First-principles data

Compound; Symmetry; Case; Theory; Remark; Result; experiment
titanium zirconium sulfide TiZrS4; P3m1, #156; +1.5% uniaxial strain along [11-20], other dimensions held; WC; -; calculated band gap 0.24 eV; -
beryllium tantalum vanadium phosphide Be2TaVP2; P-6m2, #187; -; DFT-PBEsol; -; volume 11.5 Å³/atom; -
cubic calcium hafnate; -; -; DFT-PBEsol; -; calculated band gap 3.58 eV; -
cubic titanium disulfide; -; -; DFT (LDA); -; volume 17.8 Å³/atom; TiS2 (C2/m): volume 39.12 Å³/atom (diffraction)
low quartz (silica); -; -; MACE-MPA-0 (machine-learned potential); -; "shear modulus (Hill average) 42.36 GPa; Young's modulus (Hill average) 90.54 GPa; elastic constant C11 86.00 GPa; elastic constant C12 1.30 GPa; elastic constant C13 12.14 GPa; elastic constant C33 93.13 GPa"; shear modulus 44.3 GPa (295 K, Voigt-Reuss-Hill average of measured elastic constants), Young's modulus 76 GPa (quartz, single crystal, whisker, tensile along whisker axis), C11 86.74 GPa (quartz, single crystal, 298 K), C12 6.99 GPa (α-quartz, single crystal, 298 K), C13 12.009 GPa (α-quartz, single crystal, 298 K, constant electric field), C33 107.1 GPa (α-quartz, single crystal, 298 K)
TiHf3C3N; R3m, #160; +0.5% biaxial strain in the (0001) plane; MACE-MPA-0 (machine-learned potential); -; volume 11.9 Å³/atom; -
SbNbTe4; Cmmm, #65; -; SevenNet-0 (machine-learned potential); doubtful: it relaxed to a cell whose proportions differ from the given one's by over 8%; lowest optical phonon at the zone centre (negative if imaginary) -49.51 cm⁻¹; -
B2 TiRu; Pm-3m; +2.4% uniaxial strain along [110]; DFT-PBE; -; "density of states within about 0.2 eV of the Fermi level 0.258 states/eV per atom; mean Fermi velocity 6.944 10⁵ m/s; energy relative to the unstrained cell 6.012 meV/atom; uniaxial stress, positive in tension 5.823 GPa"; -
CoCuSn2; P-3m1; -; DFT-r2SCAN; -; volume 17.6 Å³/atom; -
lanthanum bismuth ruthenium oxide LaBiRu2O6; R3, #146; -; MACE-MPA-0 (machine-learned potential); -; volume 12.7 Å³/atom; -
intermetallic CoPt7Ni6; C2/m, #12; +0.5% uniaxial strain along [001]; EAM (force field); -; volume 12.7 Å³/atom; -
lead iron tantalum oxide Pb3FeTa2O9; Cm, #8; -; PBE+U; -; "lattice constant a 5.825 Å; lattice constant b 17.68 Å; lattice constant c 4.103 Å; β of the conventional cell 90.60 °"; -
rhenium iridium copper nitride ReIrCu2N6; R-3, #148; at 12 GPa; PET-OMat-S (machine-learned potential); -; volume 10.0 Å³/atom; -
4H-zinc sulfide; -; +0.8% biaxial strain in the (0001) plane; AM05; -; "energy relative to the unstrained cell 1.114 meV/atom; mean in-plane stress, positive in tension 1.099 GPa"; -
gallium telluride (GaTe); -; two-dimensional (2D) nanosheet, -0.75% biaxial strain in its plane; HSE06@PBE; -; calculated band gap 2.08 eV; -
GaPN2O; Cm, #8; +1.5% biaxial strain in the (001) plane; DFT-PBEsol; -; calculated smallest direct gap 3.293 eV; -
La2CdS4; I-42d; on the lattice of La2CdSe4; revPBE+D3(BJ); -; calculated smallest direct gap 1.838 eV; unstrained La2CdS4 (alloy, I-43d): band gap 2.6 eV (300 K, optical)
intermetallic Ag2PdSn; Pm, #6; -; DFT-PBE; -; formation energy -0.17 eV/atom; -
yttrium indium nitride Y4InN5; R-3m, #166; -; DFT-r2SCAN; -; "density 6.302 g/cm³; mean distance to the nearest neighbour 2.418 Å; lattice constant a 3.447 Å; lattice constant c 41.53 Å; mean distance from the Y site to its 6 nearest neighbours 2.433 Å"; -
In5Sb2As3; C2, #5; -; PET-OMat-S+D3(BJ) (machine-learned potential); without LO-TO splitting; highest zone-center phonon 214 cm-1; -
TiRh2CuAl8; Cmmm; -; DFT-PBE; -; "lattice constant a 5.462 Å; lattice constant b 8.874 Å; lattice constant c 8.816 Å; density 4.143 g/cm³; mean distance to the nearest neighbour 2.589 Å; shortest distance from Rh to its first shell of neighbours 2.572 Å"; -
strontium tin titanium oxide Sr2SnTiO6; I4/m, #87; -; DFT-HSE06; -; calculated band gap 4.70 eV; -
cesium rubidium gold germanide CsRb5Au2Ge8; Pmm2, #25; -1.6% biaxial strain in the (001) plane; DFT-PBEsol; -; calculated band gap 0.82 eV; -
indium aluminum oxide InAlO3; P63/mmc, #194; +1% biaxial strain in the (0001) plane; DFT-PBEsol; -; electron effective mass 0.26 m_e; -
intermetallic AuHg; P63/mmc, #194; on the lattice of AuSn; DFT-PBEsol; -; "mean distance to the nearest neighbour 2.815 Å; mean distance from the Hg site to its 6 nearest neighbours 2.861 Å"; -
Ga2Al2PSb3; Pm, #6; +2.25% biaxial strain in the (001) plane, other dimensions held; DFT-PBEsol; -; lowest optical phonon at the zone centre (negative if imaginary) 46.75 cm⁻¹; -
ruthenium silver sulfide Ru3AgS3; P63/m, #176; -; PET-MAD-S 1.6 (machine-learned potential); -; bulk modulus 70 GPa; -
MgZnGe2O6; Pmc21; -; SevenNet-l3i5+D3(BJ) (machine-learned potential); without LO-TO splitting; highest zone-center phonon 720 cm-1; -
ScInGa2O6; R3; -; SevenNet-0 (machine-learned potential); -; lowest optical phonon at the zone centre (negative if imaginary) 140.5 cm⁻¹; -
Si2CGe; P3m1, #156; +1% biaxial strain in the (0001) plane, other dimensions held; DFT-PBEsol; -; "mean distance to the nearest neighbour 2.060 Å; shortest distance from C to its first shell of neighbours 1.898 Å; longest distance from C to its first shell of neighbours 2.045 Å"; -
BiFeO3; R3c; spins alternating (0001) planes; DFT-PBE; -; magnetic moment 0.00 μB/atom; BiFeO3 (perovskite): saturation moment per atom 0.01 μB (in a saturating field, 5 K, weak ferromagnetism of canted antiferromagnet, epitaxial film, SQUID magnetometry)
PdPtTe2; Pmmm; -; SCAN; -; "density of states within about 0.2 eV of the Fermi level 0.168 states/eV per atom; mean Fermi velocity 5.514 10⁵ m/s"; -